When Ca3MgZn2N2As2 [Pm] is calculated with TASK, the mh* (harmonic average over directions) is 0.275 m₀.
We ran DFT (r2SCAN) on Au2CuIn [P4/mmm] and found that its mass density is 13.91 g/cm^3, its mean NN distance is 2.754 Å, its unit-cell edge length a is 3.198 Å, its lattice parameter c is 6.679 Å and its minimum nearest-neighbour distance for Au is 2.692 Å.
We ran DFT (PBEsol) on CdCu₂O₃ [Cmmm] and found that its calculated bandgap is 0.00 eV.
We ran hybrid DFT (HSE06) on Ba₃ScMn₂O₉ [P-3m1] and found that its magnetic moment per atom is 0.07 μB/atom.
We ran DFT (r2SCAN) on La₃CoAlS₇ [P6₃] (spins ferromagnetic) and found that its magnetic moment per atom is 0.25 μB/atom.
When Ga₂Si₂S₇ [C2/m] is calculated with DFT (PBEsol), the electron effective mass m* is 0.66 m₀.
We ran SCAN+rVV10 on C₆H₄N₂O₄ [P2₁/c] (at 1.5 GPa) (remark: doubtful) and found that its mh* (harmonic average over directions) is 3.799 m₀.
When Zr2SnSe6 [C2/m] is calculated with rev-vdW-DF2 (remark: doubtful: the gap is so narrow that the bands may be inverted), the mh* (harmonic average over directions) is 0.340 m₀.
When InScGe₂O₇ [C2/m] is calculated with DFT (PBEsol), the median optical transition energy is 8.534 eV.
We ran r2SCAN+SOC on MgScAg₂ [P4/mmm] (on the lattice of MgYAg2) and found that its DOS near EF (about ±0.2 eV) is 0.586 states/eV per atom and its mean Fermi velocity ⟨vF⟩ is 5.573 10⁵ m/s.
We ran DFT (r2SCAN) on RbCuZnS₂ [Cmme] and found that its calculated bandgap is 2.48 eV.
We ran DFT (PBEsol) on Cd₃MnS₃Se [Amm2] (+2% biaxial strain in the (001) plane, other dimensions held) and found that its highest spin magnetic moment among all atomic sites is 4.291 Bohr magnetons, its MAE (positive for easy axis) is -0.001 meV per atom, its E_MCA/V (easy axis positive) is -0.009 MJ/m³, its orbital magnetic moment μL of the most magnetic species is 0.003 Bohr magnetons, its E(ε) − E(0) is 7.129 meV per atom and its mean in-plane normal stress in the tension-positive convention is 2.299 GPa.
We ran DFT (PBEsol) on SrBiF₅ [Immm] and found that its V/N is 21.0 Å³ per atom.
Experimentally, unstrained AuCu (P4/mmm) has a volume of 14.39 Å³/atom (diffraction). When tetra-auricupride (AuCu) (-0.8% uniaxial strain along [110]) is calculated with PET-MAD-S 1.6 (machine-learned potential), the V/N is 14.6 Å³ per atom.
We ran DFT (LDA) on TlAgMnSnI₆ [R3] and found that its highest spin magnetic moment among all atomic sites is 4.085 Bohr magnetons.
When FeGe₂ (iron digermanide) [P4₂/mnm] is calculated with SCAN+rVV10, the formation energy per atom is 0.02 eV per atom.
When KLi₂Pb₂Cl₈ [P-1] is calculated with PET-MAD-S 1.6 (machine-learned potential), the GH is 4.59 GPa, the modulus of elasticity (Hill average) is 11.91 GPa, the isotropic Poisson ratio (VRH) is 0.298, the polycrystalline longitudinal sound velocity is 2.226 km s⁻¹, the polycrystalline shear wave velocity is 1.193 km s⁻¹ and the Debye temperature from elastic constants is 128.0 K.
We ran hybrid DFT (HSE06) on Sc2NiIn8 [P4/mmm] and found that its V/N is 21.8 Å³ per atom.
We ran DFT (r2SCAN) on La4Cu4O4SSe3 [P4mm] and found that its V/N is 17.8 Å³ per atom.
We ran DFT (r2SCAN) on CuCoRhF₆ [P312] (remark: doubtful: the run may have ended in a false, metastable or unconverged electronic or spin state) and found that its V/N is 11.8 Å³ per atom.
We ran HISS on Ni₃Pd₃AgBi [Amm2] (spins alternating (001) planes) (remark: doubtful: it includes the strain energy of another functional's geometry) and found that its total energy relative to the FM-initialised calculation is 200.5 meV per Ni atom.
We ran TASK on MoCo₃B₂ [P6/mmm] (on the lattice of NbCo3B2) and found that its near-EF spin polarization is 20.47 % and its highest spin magnetic moment among all atomic sites is 0.428 Bohr magnetons.
We ran optB88-vdW on Ta₃Mo₅ [P4/mmm] (remark: doubtful: it includes the strain energy of another functional's geometry) and found that its formation energy per atom is -0.19 eV per atom.
When Ti2P [Pnma] is calculated with PET-OMat-S (machine-learned potential), the formation energy per atom is -1.10 eV per atom.
When CrW₃C₂N₂ [P3m1] is calculated with DFT (r2SCAN), the unit-cell edge length a is 2.834 Å, the lattice parameter c is 11.22 Å, the mass density is 13.95 g/cm^3 and the mean NN distance is 2.125 Å.
When HfTi₂SnS₈ [P3m1] (at 1 GPa) is calculated with rVV10 (remark: doubtful: the gap is so narrow that the bands may be inverted), the electron effective mass m* is 1.05 m₀.
When In₄B₃P₇ [Imm2] (at 3 GPa) is calculated with DFT (r2SCAN), the calculated Eg^dir is 0.620 eV.
When NiV₂Se₆ [C2/m] is calculated with DFT (r2SCAN) (remark: doubtful: it includes the strain energy of another functional's geometry), the formation energy per atom is -0.60 eV per atom.
We ran DFT (r2SCAN) on Cs₂PbO₂ [P-1] and found that its V/N is 29.0 Å³ per atom.
We ran mBEEF on NiNb [Pm-3m] and found that its DOS near EF (about ±0.2 eV) is 1.383 states/eV per atom and its mean Fermi velocity ⟨vF⟩ is 3.409 10⁵ m/s.
We ran r2SCAN+rVV10 on NbMo₂S₃Se₃ [P3m1] (+1% uniaxial strain along [1-100]) and found that its DOS near EF (about ±0.2 eV) is 0.305 states/eV per atom.
When Cd₃Zn₈ [C2/m] is calculated with hybrid DFT (HSE06), the calculated bandgap is 0.00 eV.